crystal	space group	measured	functional	remark	result
delta-WC	-	-	PBEsol	not checked against measurements	electron-phonon coupling parameter 0.152; λtr (∥ a) 0.158; transport electron-phonon coupling constant λtr along c 0.152; logarithmically averaged phonon energy ħω_log 42.0 meV
LuGa3	Pm-3m	electron–phonon coupling constant 0.55 (cubic AuCu3-type, single crystal, by McMillan's formula, specific heat with McMillan inversion)	r2SCAN+SOC	not checked against measurements	electron-phonon coupling parameter 0.642; transport electron-phonon coupling constant λtr 0.651; logarithmically averaged phonon energy ħω_log 12.7 meV
β1-Cu3Al	Fm-3m	-	r²SCAN	not checked against measurements; the phonons aren't converged; the lattice has imaginary phonons at 295 K in one or more functionals	electron-phonon coupling parameter 0.294; transport electron-phonon coupling constant λtr 0.331; logarithmically averaged phonon energy ħω_log 12.6 meV
SrCu2Ga	R-3m, rhombohedral	-	RPBE	not checked against measurements	electron-phonon coupling parameter 0.520; λtr (∥ a) 0.550; transport electron-phonon coupling constant λtr along c 0.623; logarithmically averaged phonon energy ħω_log 8.70 meV